First-principles data

LuMoO$_4$ in C2/c, (010) surface
functional: r2SCAN
specific surface energy: 0.85 J m-2

CsTmCdTe$_3$ in Cmcm
functional: r2SCAN+rVV10
remark: 4f moments left out
net magnetization: 0.00 Bohr magnetons per atom

InTaO$_3$ in C2/m
functional: r2SCAN+rVV10
formation energy: -2.43 eV/atom

TlBa$_2$RuO$_6$ in Fm$\bar{3}$m
functional: r2SCAN
formation energy: -1.92 eV/atom

Lu$_3$TaO$_7$ in C222$_1$
functional: r2SCAN
bulk modulus: 160 GPa

AlTa7N8 in Fm-3m
functional: r2SCAN
formation energy: -1.02 eV/atom

Y$_5$Mo$_2$O$_{12}$ in C2/m
functional: r2SCAN
crystal density: 5.50 g/cm^3
formation energy with respect to competing phases: -34 meV atom⁻¹
cohesive energy (E$_{coh}$): 6.82 eV/atom

Cs$_4$RuO$_5$ in C2
functional: r2SCAN
maximum on-site magnetic moment: 0.87 Bohr magnetons
μ$_{0M}$: 0.00 T

Sr3PuN4 in Fmm2
functional: HSE06
Δn at 248 nm (HSE06 bands): 1.267
real part of the complex refractive index at 248 nm from HSE06 bands: 2.59

chalcopyrite CuAlSe$_2$, temperature: 300, mass of: Al, mass: 119.0
functional: Boltzmann equation in r2SCAN+rVV10, with Al's mass set to 119
relative coherence contribution to the lattice thermal conductivity at room temperature (BTE, r2SCAN, one element's mass changed): 1.56 %
four-phonon contribution to the total scattering rate of heat-carrying phonons at room temperature with one element's mass modified (BTE, r2SCAN): 18.1 %
Λ$_{50}$ at room temperature (phonon BTE, r2SCAN, mass of one element changed): 319.9 nm
lattice thermal conductivity along the a axis at room temperature from the Boltzmann transport equation in r2SCAN with the atomic mass of one element changed: 8.71 W/(m·K)
b-direction κ$_{ph}$ at room temperature from the Peierls–Boltzmann equation at the r²SCAN level, with one element assigned a different atomic mass: 8.71 W/(m·K)
lattice thermal conductivity along the c axis at room temperature (BTE, r2SCAN, one element's mass modified): 9.99 W/(m·K)

GaSiO$_3$ in P$\bar{3}$1m
functional: HSE06
calculated VBM–CBM gap: 5.21 eV

Ni2Bi3 in R-3c
functional: r2SCAN+rVV10, from the optical spectrum
Drude plasma energy ħω_p: 4.20 eV

Mn3Co4Sn in I4/mmm, (001) surface
functional: r2SCAN
specific surface energy: 1.85 J m-2

BeGeAs2 in I-42d
functional: HSE06
calculated E$_g$^dir: 1.71 eV
bandgap calculated with spin–orbit coupling (SOC): 1.18 eV

α-cristobalite GeO$_2$ in P4$_1$2$_1$2, temperature: 300, grain: 1
functional: r2SCAN
lattice thermal conductivity κ$_L$ in the c direction at room temperature from the phonon BTE with the r2SCAN functional: 8.87 W/(m·K)
observed: GeO2 (P42/mnm): thermal conductivity = 52.9 W/(m K) (film, 1100 nm, along c, 300 K, time-domain thermoreflectance)

Hf$_3$Zr$_2$Si$_4$ in P4$_1$2$_1$2
functional: r2SCAN, quasi-harmonic to first order
r2SCAN-calculated average linear thermal expansivity at room temperature: 7.5 ×10⁻⁶ K⁻¹
mean α$_L$ (r²SCAN, 300–1000 K): 8.1 ×10⁻⁶ K⁻¹
thermodynamic Gruneisen parameter γ$_{th}$ at room temperature from the r2SCAN meta-GGA: 1.56
thermal pressure coefficient αK_T at room temperature calculated with r²SCAN: 3.27 MPa/K

Sc$_4$GaS$_3$ in R$\bar{3}$m, spin-orbit: if heavy
functional: linear response in r2SCAN
electron-phonon coupling parameter λ$_{el}$-ph: 0.54

AuY₂Te in Cmcm
functional: r2SCAN+rVV10
mean free path above which phonons carry half of the heat at room temperature (Boltzmann transport, r²SCAN): 15.5 nm
proportion of heat-carrying phonon scattering due to four-phonon interactions in an r2SCAN BTE calculation at room temperature: 10.4 %

Sr$_2$Zn$_5$Si$_3$ in P4mm
functional: r2SCAN
shear modulus G: 50 GPa
Young's modulus E: 121 GPa

KInTe$_2$ in I4/mcm
functional: r2SCAN+rVV10
crystal density: 5.01 g/cm^3
formation energy with respect to competing phases: -93 meV atom⁻¹
cohesive energy (E$_{coh}$): 3.03 eV/atom

TaNbSe$_3$ in P2$_1$/m
functional: r2SCAN+rVV10, from the Fermi surface
⟨ħω_p⟩: 1.96 eV

TlLaI in P4/nmm
functional: HSE06+D3
average volume per atom: 30.6 A^3/atom

ZrTi$_2$Ga$_4$ in I4/mmm
functional: r2SCAN
r2SCAN London penetration depth λ$_L$ in the clean limit, including any SOC correction: 60 nm
intrinsic coherence length ξ$_0$ (r²SCAN, SOC-corrected where applicable): 677 nm
λ⟨ω²⟩ (r2SCAN, with any SOC correction): 180 meV²
logarithmic average phonon frequency ω$_{log}$: 15.9 meV

Bi$_2$O$_2$(TeO$_3$) in Aem2
functional: r2SCAN
average volume per atom: 16.8 A^3/atom
observed: volume = 16.48 Å³/atom (diffraction)